Simulation summary

Fe2Pt3Ni3 in Pmm2, neutral Pt_Fe (site 2 of 2), 32-atom cell, from the pure elements by SevenNet-0 (machine-learned potential) → formation enthalpy 0.5 eV
In3GaTe2Se2 in C2, (100) surface, 12.2 Å film by PBEsol → surface energy σ 0.2 J/m²
Fe3Ni2 in C2/m by EAM (force field) → compression modulus 140 GPa [experiment: Fe0.60Ni0.40 (alloy, Fm-3m): bulk modulus = 129 GPa (paramagnetic-state modulus)]
ZrSiS (zirconium silicon sulfide) in P4/nmm, neutral Va_Si, 24-atom cell, from the pure elements by r2SCAN → formation enthalpy 1.9 eV
vacancy-ordered double perovskite Cs2SnCl6 in Fm-3m by LDA → E_f -1.8 eV atom⁻¹
ordered Ga0.625Al0.375N in P3m1, Ge_Ga (site 2 of 5), 1 in 15 by PBE → unit cell dimension a 3.190 Å, c 20.76 Å, ⟨d⟩ from the doped site to its 4 NNs 1.923 Å, atomic volume change ΔΩ/Ω_0 0.822 %
cubic magnesium stannide(110) surface, 7.1 Å film by PBEsol → average DOS within approximately ±0.2 eV of the Fermi level 0.249 states/eV per atom
chalcopyrite lithium gallium telluride by GW (G0W0@PBE) → calculated band gap E_g 2.6 eV [experiment: band gap = 2.31 eV (chalcopyrite)]
SrCuSb in P63/mmc, Ge substituting for Sb, 1 in 8 by RPBE → average DOS within approximately ±0.4 eV of the Fermi level 0.141 states/eV per atom
ordered Al0.75Ga0.25P in Cm by PBE0@PBE → calculated band gap E_g 3.0 eV
B3 zinc oxide(110) surface, 9.8 Å film by PBE0@PBE → calculated smallest direct gap 3.434 eV [experiment: bulk ZnO (zinc blende, F-43m): band gap = 3.27 eV]
epsilon-Cu3Sn in Pmmn by PW91 → calculated band gap E_g 0.0 eV [experiment: Cu3Sn (Cmcm): band gap = 0 eV (metallic, no gap)]
GaAl5P2As4(010) surface in Cm, 12.0 Å film by HSE06@PBE → calculated band gap E_g 1.7 eV
AlGaMgO4 in R3m, neutral Li_i, 28-atom cell, from the pure elements by SevenNet-l3i5 (machine-learned potential) → formation enthalpy 1.1 eV
ordered Ta0.6Nb0.4C in C2/m by revTPSS → average DOS within approximately ±0.4 eV of the Fermi level 0.326 states/eV per atom
Sr2MgWO6 (strontium magnesium tungstate) in I4/m, (100) surface, 5.6 Å film by PBE → surface energy σ 1.0 J/m²
TlGaSSe in P3m1, sheet, 3 layers by PBEsol+D3 (remark: doubtful) → work function 4.7 eV
FeCo2, film, in (001) orientation,, about 8 Å thick ({0001} on the underlying hexagonal axes), with Ru for the outermost Fe by WC → average DOS within approximately ±0.2 eV of the Fermi level 1.157 states/eV per atom, spin polarization P close to the Fermi level 0.46 %, largest local spin magnetic moment μ_spin 2.203 μB
LaLu2YO6 in Pm by PBEsol → ρ 8.225 g/cm3, mean nearest-neighbour (NN) spacing 2.222 Å, unit cell dimension a 5.805 Å, lattice constant b 3.633 Å, c 6.450 Å, β (conventional cell) 90.69 deg
cuprite cuprous oxide(111) surface, 9.9 Å film by HSE06 → electron affinity 3.9 eV [experiment: Cu2O (cuprite, Pn-3m): electron affinity = 3.2 eV]
geikielite (magnesium titanate), (0001) surface, 13.9 Å film by BLYP → calculated smallest direct gap 3.535 eV [experiment: bulk MgTiO3 (geikielite, R-3): band gap = 3.7 eV]
Al4AsP2Sb in Amm2 by PBE → electron effective mass 0.28 mₑ
ordered Ga0.2Al0.8P in Cm, neutral Cu_i, 30-atom cell by HSEsol → calculated maximum gap around the Fermi energy 1.849 eV, calculated occupied-unoccupied gap 0.000 eV
TiTaW in Imma, neutral Va_Ti, 36-atom cell, from the pure elements by PBEsol → formation enthalpy 2.7 eV